Simulation summary

Experimentally, MgWO4 (P2/c) has a volume of 10.98 Å³/atom (diffraction). Calculations on wolframite-type magnesium tungstate (P2/c, No. 13) with r²SCAN+rVV10 yield a volume of 10.8 Å³/atom.
Calculations on orthorhombic Ga<sub>4</sub>CO<sub>4</sub> (Cmc2<sub>1</sub>, No. 36) with SevenNet-0+D3(BJ) (machine-learned potential) yield a volume of 13.9 Å³/atom.
Calculations on rhombohedral NaNbSe<sub>3</sub> (R-3, No. 148) with vdW-DF-cx yield a volume of 25.9 Å³/atom.
With HSE12, we obtain for cubic Cs<sub>2</sub>CaGeCl<sub>6</sub> (Fm-3m, No. 225) a volume of 31.2 Å³/atom.
With OFR2, we obtain for orthorhombic NiPtCuAl (Pmmm, No. 47) a volume of 12.5 Å³/atom.
Calculations on trigonal Ti<sub>2</sub>SnS<sub>5</sub>Se (P3m1, No. 156) with optB88-vdW yield a volume of 21.3 Å³/atom.
Measurements on VAu2 (Cmcm) find a volume of 15.93 Å³/atom (diffraction). With HISS, we obtain for tetragonal VAu<sub>2</sub> (I4/mmm, No. 139) (remark: not the ground state; doubtful) a volume of 17.5 Å³/atom.
Calculations on Ti3Zn2Ga (P-3m1) with BEEF-vdW yield a volume of 15.8 Å³/atom.
Calculations on monoclinic Pb<sub>2</sub>SnSeTe<sub>2</sub> (C2, No. 5) with PET-OMAD-S (machine-learned potential) yield a volume of 31.0 Å³/atom.
Calculations on MgZnZr6O2 (Fm-3m) with PBEsol yield a volume of 17.3 Å³/atom.
Calculations on rhombohedral Sc<sub>2</sub>GeTe (R3m, No. 160) with PBEsol yield a volume of 22.7 Å³/atom.
With PBEsol, we obtain for TiRhCu (C2/c) a volume of 13.6 Å³/atom.
With EAM (force field), we obtain for tetragonal Ti<sub>2</sub>WNi (P4/mmm, No. 123) (remark: doubtful: it relaxed to a cell whose proportions differ from the given one's by over 8%) a volume of 15.6 Å³/atom.
With SevenNet-0 (machine-learned potential), we obtain for orthorhombic Ta<sub>3</sub>TiV<sub>2</sub>Cu<sub>2</sub> (Pmm2, No. 25) a volume of 15.6 Å³/atom.
In the lab, SrCrF6 (R-3m) shows a volume of 12.52 Å³/atom (diffraction). Calculations on trigonal SrCrF<sub>6</sub> (P312, No. 149) with PBEsol yield a volume of 15.4 Å³/atom.
Calculations on tetragonal Cs<sub>2</sub>SF<sub>4</sub>Cl<sub>2</sub> (I4/m, No. 87) with PBEsol yield a volume of 27.4 Å³/atom.
With r2SCAN, we obtain for orthorhombic LuHf<sub>2</sub>Ir<sub>3</sub>Co<sub>3</sub>In<sub>3</sub> (Imm2, No. 44) (remark: not the ground state) a volume of 16.5 Å³/atom.
Calculations on trigonal SrNi<sub>2</sub>Sb<sub>2</sub> (P-3m1, No. 164) with HSE06 yield a volume of 23.3 Å³/atom.
Experiment gives KLuS2 (R-3m) a volume of 24.61 Å³/atom (301 K, diffraction). With r2SCAN, we obtain for trigonal potassium lutetium sulfide (P-3m1, No. 164) a volume of 25.0 Å³/atom.
With SevenNet-0 (machine-learned potential), we obtain for Ca2AgCuAs2 (P-6m2, #187) a volume of 21.5 Å³/atom.
With SevenNet-l3i5 (machine-learned potential), we obtain for trigonal YTlGeBr<sub>6</sub> (P312, No. 149) a volume of 37.8 Å³/atom.
Calculations on orthorhombic Ca<sub>2</sub>MgSe<sub>3</sub> (Immm, No. 71) with r2SCAN yield a volume of 24.3 Å³/atom.
With r²SCAN-L, we obtain for Pb2ZrNbO6 (R3m) a volume of 14.1 Å³/atom.
Calculations on trigonal YGa<sub>4</sub>AlAs<sub>6</sub> (P3m1, No. 156) with LDA yield a volume of 23.7 Å³/atom.
With MACE-MPA-0 (machine-learned potential), we obtain for monoclinic Cd<sub>6</sub>SSe<sub>2</sub>Te<sub>3</sub> (Pm, No. 6) a volume of 32.5 Å³/atom.
Calculations on trigonal ordered Ga<sub>0.5</sub>Al<sub>0.5</sub>As (P3m1, No. 156) (biaxial ε<sub>∥</sub> = +1.5%, (0001) plane) with LDA yield a volume of 22.7 Å³/atom.
Calculations on triclinic barium digermanate (P-1, No. 2) with rigid-ion Morse (force field) yield a volume of 12.5 Å³/atom.
With PET-MAD-S 1.6 (machine-learned potential), we obtain for rhombohedral PtSn<sub>3</sub>S<sub>8</sub> (R-3m, No. 166) a volume of 23.0 Å³/atom.
Calculations on orthorhombic Ti<sub>3</sub>Co<sub>2</sub>IrAl<sub>6</sub> (Cmmm, No. 65) with r2SCAN yield a volume of 14.1 Å³/atom.
Calculations on tetragonal ordered Al<sub>0.5</sub>In<sub>0.5</sub>Sb (P-4m2, No. 115) with r2SCAN yield a volume of 32.2 Å³/atom.
When CdIn2O4 (Fd-3m) is measured, the volume is 13.75 Å³/atom (diffraction). With PBEsol, we obtain for cubic spinel cadmium indate a volume of 13.9 Å³/atom.
With SevenNet-l3i5 (machine-learned potential), we obtain for trigonal Sc<sub>2</sub>O<sub>2</sub>Se (P-3m1, No. 164) (-3% [0001] uniaxial strain) a volume of 14.6 Å³/atom.